DFT results

Formula & Symmetry & System & Functional & Remark & Result & measured \\
\hline
tetragonal CdZnSe₂ (cadmium zinc selenide) & P4̄m2 & (001) in-plane biaxial strain of +2% & Stillinger-Weber (force field) & - & elastic strain energy 6.308 meV/atom; average in-plane stress (tensile positive) 1.966 GPa & - \\
orthorhombic W-Mo compound W₂Mo & Fmmm & +1.5% strain applied along the [100] axis & PET-OMat-S (machine-learned potential) & - & average volume per atom 16 A^3/atom & - \\
tetragonal Pb₂TiSnO₆ (lead titanium tin oxide) & P4/mmm & - & r2SCAN+rVV10 & - & directionally averaged hole effective mass (harmonic mean) 0.509 m₀ & - \\
rhombohedral LiCoOSe & R3m & under 4.5 GPa pressure & PET-OMat-S (machine-learned potential) & - & average volume per atom 12 A^3/atom & - \\
NbWIr6 & P-6m2 & -1% uniaxial strain along [0001] & PBEsol & - & unit-cell edge length a 5.516 Å; unit cell dimension c 4.358 Å; density ρ 20.68 g/cm3; avg. NN distance r_NN 2.695 Å; shortest bond length from Ir to its first coordination sphere 2.691 Å; maximum first-shell bond length around iridium 2.804 Å & - \\
C & Fd-3m & - & PBE & - & average volume per atom 6 A^3/atom & volume = 5.67 Å³/atom (313 K, diffraction) \\
CdI2 & - & sheet, -1% biaxial strain in its plane & LDA & - & VBM depth below vacuum 6.3 eV & - \\
rhombohedral Ga₃AlAsSb₃ & R3m & - & PET-MAD-S 1.6+D3(BJ) (machine-learned potential) & - & ΔE_f -0.3 eV/atom & - \\
MgPb2S3 & Pmn21 & - & PET-OMAD-S (machine-learned potential) & - & B_0 41 GPa & - \\
trigonal GaAlBN₃ & P3m1 & under 2.5 GPa pressure & PBEsol & without LO-TO splitting & highest-frequency Γ mode without LO–TO splitting 1088 1/cm & - \\
SnSSe & - & sheet & PET-MAD-S 1.6 (machine-learned potential) & - & average in-plane Young's modulus of the sheet 61.28 N/m & - \\
tetragonal BiOBr & - & +1.5% strain applied along the [100] axis & optB88-vdW & without LO-TO splitting & highest-frequency Γ mode without LO–TO splitting 430 1/cm & - \\
RuIr2NbO8 & Cmm2 & +1.6% uniaxial strain along [001] & PBE & - & theoretical bandgap 0.0 eV & - \\
SrPbPI & R3m & - & rev-vdW-DF2 & - & density ρ 5.680 g/cm3; avg. NN distance r_NN 3.022 Å; unit-cell edge length a 4.331 Å; unit cell dimension c 24.44 Å; mean distance between the phosphorus site and the 6 closest atoms 2.951 Å & - \\
rhombohedral MnCoC₂O₆ & R3̄ & (0001) in-plane biaxial strain of -2.25% & PBE & doubtful & theoretical bandgap 0.3 eV & - \\
monoclinic PbPt₃S₄Se₄ & P2/m & - & rVV10 & - & DOS near E_F (about ±0.4 eV) 0.253 states/eV per atom & - \\
tetragonal Li₄PH & I4₁/a & - & PBE & - & lowest zone-center optical phonon frequency (negative if imaginary) 107.5 1/cm; ε_∞ (isotropic average) 6.437; static refractive index n(0) averaged over directions 2.537 & - \\
TaW2Mo2 & Fmm2 & - & PBE & - & DOS near E_F (about ±0.2 eV) 0.463 states/eV per atom & - \\
orthorhombic Li₂GeO₃ & Cmc2₁ & - & PBEsol+D3 & - & theoretical bandgap 3.7 eV & optical gap = 6.0 eV \\
triclinic In₂GaAl₃P₂N₄ & P1 & (001)-plane biaxial strain: +3.6%, cell clamped out of plane & PBE & - & electron effective mass 0.12 m₀ & - \\
rhombohedral Li₂SbVO₆ & R3̄ & - & LDA & - & average volume per atom 9 A^3/atom & - \\
Pt4GeSi3 & Pm & +2.4% uniaxial strain along [100] & r2SCAN & - & DOS near E_F (about ±0.2 eV) 0.233 states/eV per atom & - \\
tetragonal Ti-Pd-Cd compound TiPd₂Cd & P4/mmm & - & MACE-MPA-0 (machine-learned potential) & without LO-TO splitting & highest-frequency Γ mode without LO–TO splitting 196 1/cm & - \\
AgCu5Al6 & Pmmm & - & r2SCAN & - & density ρ 5.952 g/cm3; avg. NN distance r_NN 2.600 Å; mean distance between the silver site and the 14 closest atoms 2.877 Å & - \\
trigonal Ga₂ScB₃N₆ & P3m1 & - & HSE06 & - & theoretical bandgap 2.5 eV & - \\
trigonal Cd₆S₃Se₂Te & P3m1 & - & HSE03 & - & theoretical bandgap 0.5 eV & - \\
trigonal In₂Ga₆Te₃Se₅ & P3m1 & under +3.6% shear between [11̄00] and [0001] & r2SCAN+D3(BJ) & - & elastic strain energy 0.977 meV/atom; shearing stress (τ) 0.272 GPa & - \\
tetragonal RbZn₄As₃ (rubidium zinc arsenide) & P4/mmm & (001) in-plane biaxial strain of -0.75% & PBE & - & average volume per atom 23 A^3/atom & unstrained RbZn4As3 (P4/mmm): volume = 22.52 Å³/atom (200 K, diffraction) \\
tetragonal Ba₂SrPbHf₄O₁₂ & I4/mmm & -2.4% strain along the [100] axis, no transverse cell relaxation & r2SCAN & - & avg. NN distance r_NN 2.211 Å; shortest bond length from Ba to its first coordination sphere 2.856 Å; maximum first-shell bond length around barium 2.940 Å & - \\
tetragonal InPS₄ & I4̄ & - & PET-OMAD-S (machine-learned potential) & - & average volume per atom 24 A^3/atom & volume = 23.87 Å³/atom (diffraction) \\
rhombohedral ScGaN₂ (scandium gallium nitride) & R3̄m & - & PBE & - & ΔE_f -0.9 eV/atom & - \\
monoclinic K₂SnGeCl₆ & Pm & (100) in-plane biaxial strain of +0.75% & LDA & doubtful & directionally averaged hole effective mass (harmonic mean) 1.003 m₀ & - \\